Calculated properties

[DFT (r2SCAN)] Li2CdZnP2 in R3m: volume = 17.2 Å³ per atom
[DFT (r2SCAN)] ZrNiBi in F-43m: phonon-limited resistivity at 300 K along the best direction in r2SCAN = 51.97 μΩ cm
[DFT (r2SCAN)] L12 ScPd3: volume = 15.7 Å³ per atom [measured: volume = 15.79 Å³/atom (diffraction)]
[DFT (r2SCAN)] K4ZrSe4 in P-43m: volume = 34.2 Å³ per atom
[optB86b-vdW] hexagonal KHgSb in P63/mmc: formation energy = -0.37 eV per atom
[hybrid DFT (HSE06)] tetragonal Cs2MnAuAs in P4/nmm: calculated band gap = 0.00 eV
[DFT (r2SCAN)] monoclinic Ba(IO3)2 in Cm: volume = 19.7 Å³ per atom
[DFT (r2SCAN)] rhombohedral Ti2InN in R-3m: volume = 14.4 Å³ per atom
[isotropic Eliashberg theory in PBEsol] trigonal PdTeSe in P3m1: superconducting temperature by isotropic Eliashberg theory = 0.8 K
[DFT (r2SCAN)] DyOsB2 in Pnma: shear modulus = 137.3 GPa, Young's modulus = 341 GPa
[DFT (r2SCAN)] tetragonal MgBeSe2 in I-42d: Fröhlich coupling α of the electrons = 0.72, binding of the electrons' large polaron = 37.4 meV, Fröhlich coupling α of the holes = 1.11, binding of the holes' large polaron = 57.8 meV, mean energy of the longitudinal polar phonons = 51 meV, electronic permittivity behind the polarons = 4.94
[r²SCAN+rVV10] tetragonal BaCd2I2Br4 in I4/mmm: volume = 33.3 Å³ per atom
[r²SCAN+rVV10] half-Heusler ZrPdBi: formation energy = -0.48 eV per atom
[DFT (r2SCAN)] orthorhombic La2NiN in Cmcm: formation energy = -0.89 eV per atom
[anisotropic Eliashberg theory in PBEsol] cubic Sc2TcZn in Fm-3m: superconducting temperature by anisotropic Eliashberg theory = 0.9 K
[PBEsol, for the best-conducting or the mean polarisation] rhombohedral Sc2Cd6SnC in R-3m, wavelength: 532, thickness: 10: energy of the lowest plasmon for the best-conducting or the mean polarisation = 8.80 eV
[DFT (r2SCAN)] orthorhombic Ca2Mg4Cd5 in Ibam: density = 4.63 g/cm³, energy above competing phases = 40 meV/atom, cohesive energy = 1.68 eV/atom, states at Fermi level = 0.47 per eV per atom
[DFT (r2SCAN)] ilmenite-type CdGeO3: formation energy = -1.63 eV per atom
[r²SCAN+rVV10] α-V3S: volume = 12.4 Å³ per atom [measured: volume = 12.86 Å³/atom (diffraction)]
[DFT (r2SCAN)] Ba2BiNbO6 in R-3: electronic permittivity = 5.47, lowest optical vibration at Γ = 21 cm⁻¹, highest vibration at Γ, with the longitudinal shift = 753 cm⁻¹, mean frequency of the polar vibrations = 48 cm⁻¹
[a calculation of effective masses (r²SCAN on HSE06's structure, without spin-orbit coupling)] orthorhombic CuAlAsI in Pmm2: mean hole mass = 0.59 mₑ, density-of-states mass of the electrons = 0.25 mₑ, electron mass in the lightest direction = 0.22 mₑ, electron mass in the heaviest direction = 0.37 mₑ, electrons' distance to the next band at their edge = 1.94 eV, density-of-states mass of the holes = 1.52 mₑ
[r²SCAN, Reuss's bound at 300 K] cubic ZrIrSb in F-43m: Reuss bulk modulus at 300 K by r2SCAN = 158 GPa
[DFT (r2SCAN)] 6H hexagonal perovskite BaGeO3: density = 6.89 g/cm³, energy above competing phases = 120 meV/atom, cohesive energy = 5.27 eV/atom [measured: BaGeO3 (hexagonal): density = 4.73 g/cm³]
[DFT (PBEsol)] cubic LiNi2Si in Fm-3m: ratio of the highest to the lowest resistivity by direction = 1.00, phonon-limited resistivity at 300 K along the best direction = 6.03 μΩ cm, resistivity at 300 K of a square wire 8 nm wide = 14.7 μΩ cm, Drude lifetime of the electrons at 300 K = 16.7 fs, plasma energy in PBEsol = 6.96 eV, phonon-limited resistivity at 77 K by Ziman's formula = 0.78 μΩ cm
[r²SCAN+D4] monoclinic BiHgO2Br in P21/m: formation energy = -0.94 eV per atom
[r²SCAN+rVV10] tetragonal NHF6 in I-42m: density = 2.07 g/cm³, cohesive energy = 2.27 eV/atom
[DFT (r2SCAN)] orthorhombic Ca2BeTiO5 in Imma: net magnetic moment = 0.00 μB per atom
[DFT (r2SCAN)] hexagonal Li4Pd2HF in P-6m2: formation energy = -1.05 eV per atom
[DFT (r2SCAN)] Lu2Ni2Bi in Cmmm: density = 11.30 g/cm³, energy above competing phases = 75 meV/atom, cohesive energy = 4.62 eV/atom, states at Fermi level = 0.46 per eV per atom
[DFT (r2SCAN)] tetragonal NaSmNiO4 in I4mm: volume = 11.3 Å³ per atom
[Boltzmann transport at a constant relaxation time (r²SCAN's bands fitted to HSE06's, without spin-orbit coupling)] hexagonal YHPo in P-6m2, temperature: 300, bands: hse06, doping: 19: Seebeck coefficient with 10¹⁹ holes per cm³ at 300 K from the bands alone = 157 μV/K, conductivity mass with 10¹⁹ holes per cm³ at 300 K = 0.26 mₑ, complexity factor with 10¹⁹ holes per cm³ at 300 K = 1.2, peak power factor with holes at 300 K for 10 fs = 2.8 μW/(cm K²), peak power factor with holes at 300 K for 10 fs along the best axis = 3.8 μW/(cm K²), ratio of the best axis's peak power factor with holes at 300 K to the worst axis's at that doping = 4.3
[r²SCAN+rVV10] rhombohedral In3AsTe3 in R3m: density = 5.68 g/cm³, energy above competing phases = 6 meV/atom, cohesive energy = 3.04 eV/atom